Calculated properties

| compound | space group | case | theory | theoretical smallest direct gap [eV] | experimental value |
|---|---|---|---|---|---|
| anatase HfO2 | I4_1/amd | - | HSE06@PBE | 6.593 | HfO2 (monoclinic, P21/c): smallest direct gap 5.61 eV (powder, 300 K, diffuse reflectance) |
| Y2Zr2O7 pyrochlore | - | -1.6% biaxial strain parallel to (001) | PBE0@PBE | 5.251 | - |
| zinc-blende GaP | F-43m | pressurized to 3 GPa | GW (G₀W₀@PBE) | 2.967 | GaP (zincblende, F-43m) at ambient pressure: smallest direct gap 2.78 eV (300 K) |
| wurtzite ZnS | P63mc | -1.5% biaxial strain in the (0001) plane | HSE06@PBE | 3.239 | unstrained ZnS (2H, P63mc): band gap 3.91 eV (2 K, gap at Gamma) |
| Na2Si2O5 | I41/a | - | PBEsol | 4.151 | - |
| rhombohedral GaB3SbAs3 | R3m | lattice fixed to that of GaB3SbP3 | PBE+D3 | 0.328 | - |
| tetragonal K2SnBr6 | P4/mnc | - | PBE+D3(BJ) | 1.531 | - |
| orthorhombic HfSiO4 | Pmn2_1 | - | PBE | 3.028 | - |
| alpha-GeTe | R3m | -0.75% biaxial strain parallel to (0001) | PBE | 0.510 | - |
| cubic Ag2O | - | - | HSE06 | 1.239 | band gap 1.2 eV |
| H4AlNF4 | I4/mcm | - | PBE+D3(BJ) | 6.601 | - |
| rhombohedral Ba2OS | R-3m | biaxially strained by +2% in the (0001) plane, cell otherwise fixed | LDA | 1.974 | - |